DFT-PBEsol gives a (110)-oriented surface of AgBa2Sb in Fm-3m (slab thickness = 8.7 Å) an electron affinity of 2.80 eV. DFT-PBE gives a substitutional zinc impurity at the cobalt site (ZnCo) in Co3RuSi4 in R3 (1-in-12 replacement) a lattice constant a of 6.412 Å, a lattice constant c of 7.882 Å, a mean distance from the doped site to its 13 nearest neighbours of 2.638 Å and a change in volume per atom of 1.086 %. MACE-MPA-0 (machine-learned potential) predicts that a two-dimensional crystal of ordered Hf0.5Ti0.5VO4 (remark: doubtful: the cell and its end members may not have kept one structure) has an energy of mixing from TiVO4 and HfVO4 as such sheets of 6.480 meV/atom. DFT-PBEsol predicts that a sheet of BiSbSeTe2 has an electron affinity of 4.49 eV. DFT-PBEsol gives Li3N in P6/mmm a lattice constant a of 3.608 Å, a lattice constant c of 3.846 Å, a density of 1.334 g/cm³, a mean distance to the nearest neighbour of 2.003 Å and a shortest distance between two atoms of 1.923 Å. Experiment gives it a = 3.652, c = 3.87 Å (hexagonal alpha-Li3N, X-ray diffraction) and a density of 1.27 g/cm³. DFT (LDA) gives ordered InP0.4As0.4Sb0.2 in I-4m2 a computed band gap of 0.00 eV. DFT-r2SCAN gives a neutral boron vacancy (VB) in AlB4Mg in Immm (24-atom supercell) a density of states within about 0.4 eV of the Fermi level of 0.143 states/eV per atom. DFT-PBEsol predicts that a (100)-oriented surface of Ge2NiPt in Pmn2_1 (slab thickness = 5.4 Å) has a mean distance to the nearest neighbour of 2.371 Å, a distance between the film's outermost nuclei of 3.608 Å and a shortest distance between two atoms of 2.297 Å. SevenNet-l3i5+D3(BJ) (machine-learned potential) predicts that neutral yttrium on the scandium site (YSc) (site 1 of 2) in AlN4Sc2Y in P2/m (32-atom host supercell, chemical potentials taken from the elemental phases) (remark: doubtful: the cell's symmetry or starting geometry may have kept it from a lower structure) has a formation energy of 1.40 eV. HSE06@PBE predicts that a (001)-oriented surface of monoclinic MgO4W (slab thickness = 9.9 Å) has a computed smallest direct gap of 5.158 eV. Measurements on bulk MgO4W (P2/c) find a band gap of 4.95 eV (77 K, excitation threshold of thermally stimulated luminescence). PBE+U predicts that the neutral oxygen self-interstitial (O_i) in Cu2InO4Sc in P2/m (32-atom supercell) has a computed widest gap near the Fermi level of 0.637 eV and a computed gap between filled and empty levels of 0.637 eV. DFT-PBEsol predicts that a substitutional scandium impurity at the aluminum site (ScAl) (site 3 of 4) in Al2GaN3 in P3m1 (1-in-16 replacement) has a lattice constant a of 3.152 Å, a lattice constant c of 15.22 Å, a mean distance from the doped site to its 4 nearest neighbours of 2.034 Å and a change in volume per atom of 1.380 %.